Al3 Co2 Cu1 (C2/m) by EAM (force field) (remark: doubtful: it relaxed to a cell whose proportions differ from the given one's by over 8%) → volume 14 Å³/atom
LiZnP (F-43m), +1% biaxial strain in the (001) plane by DFT (PBEsol) → volume 15 Å³/atom; vs observed: unstrained LiZnP (F-43m): volume 16.08 Å³/atom (diffraction)
silicon carbide (SiC) (P63/mmc), at 10 GPa by DFT (PBEsol) → near-Fermi-level density of states (DOS, window half-width ≈ 0.2 eV) 0.103 states/eV per atom, enthalpy relative to the zinc-blende phase 586.9 meV per atom
O5 Pb2 Ru2 (P4/mmm) by SCAN → near-Fermi-level density of states (DOS, window half-width ≈ 0.2 eV) 0.670 states/eV per atom